Calculated properties

Crystal & Space group & System & Functional & Result & observed \\
\hline
AlGaO3 & R32, #155 & - & vdW-DF-C09 & calculated largest eigenvalue gap in the neighborhood of the Fermi level 3.998 eV; calculated occupied-unoccupied gap 3.998 eV & AlGaO3 (alloy, R-3c): band gap 6.45 eV (film, XPS energy-loss onset) \\
CaCd2P2 & P-3m1, #164 & aluminum substituting for cadmium, 1 in 12 & PBE+D3(BJ) & calculated largest eigenvalue gap in the neighborhood of the Fermi level 0.830 eV; calculated occupied-unoccupied gap 0.000 eV & undoped CaCd2P2 (P-3m1): band gap 1.58 eV (powder, photoluminescence) \\
InN3Sc2 & P-3m1, #164 & cadmium substituting for indium, 1 in 6 & PBE & calculated largest eigenvalue gap in the neighborhood of the Fermi level 0.589 eV; calculated occupied-unoccupied gap 0.000 eV & - \\
ordered Ge0.1Si0.9 & I-4, #82 & - & revTPSS & calculated largest eigenvalue gap in the neighborhood of the Fermi level 0.538 eV; calculated occupied-unoccupied gap 0.538 eV & - \\
ordered Mo0.75W0.25S2 & Imm2, #44 & - & PBE0 & calculated largest eigenvalue gap in the neighborhood of the Fermi level 1.896 eV; calculated occupied-unoccupied gap 1.896 eV & - \\
Sc3In3AlN7 & Cm & - & r²SCAN & calculated largest eigenvalue gap in the neighborhood of the Fermi level 1.749 eV; calculated occupied-unoccupied gap 1.749 eV & - \\
ilmenite nickel titanate & - & aluminum substituting for nickel, 1 in 8 & r²SCAN & calculated largest eigenvalue gap in the neighborhood of the Fermi level 2.014 eV; calculated occupied-unoccupied gap 0.000 eV & - \\
GeSSe & - & neutral S vacancy in a sheet, 36-atom cell & HSE06 & calculated largest eigenvalue gap in the neighborhood of the Fermi level 0.506 eV; calculated occupied-unoccupied gap 0.000 eV; cell spin magnetic moment 0.000 μB; largest single-site spin moment (m_max) 0.000 μB & - \\